DFT results

formula; space group; functional; result
Sr16Pb7TiO32; P2/m; r²SCAN; volume 15 Å³/atom
NaVN2; R-3m; r²SCAN; calculated band gap 0.0 eV
LuYNCl3; P2_1/m; HSE; formation energy -2.2 eV/atom
YbHO; F-43m; the Hubbard-I limit (on PBEsol, with multiplets scaled to measurement); "charge-transfer energy from the filled bands to the 4f shell 3.3 eV; valence of the lanthanide in the Hubbard-I limit 3"
Mn3Fe3SiP2; P-62m; r²SCAN; calculated band gap 0.0 eV
LiGaI3; P2_1/m; r²SCAN; "density 4.30 g/cm³; energy above competing phases -19 meV/atom; cohesive energy 2.54 eV/atom"
K6Na3Rh2O9; P-1; r²SCAN; magnetic moment 0.0 μB/atom
NiReF6; I4/m; r²SCAN+U; formation energy -2.3 eV/atom
CaY2ThTe6; Fdd2; r²SCAN+rVV10; volume 36 Å³/atom
Cs2SrCaBr6; I4/m; r²SCAN+rVV10; volume 38 Å³/atom
LiAuO2; Pmmm; HSE; calculated band gap 2.3 eV
In2TeS; Pmmn; r²SCAN+rVV10; magnetic moment 0.0 μB/atom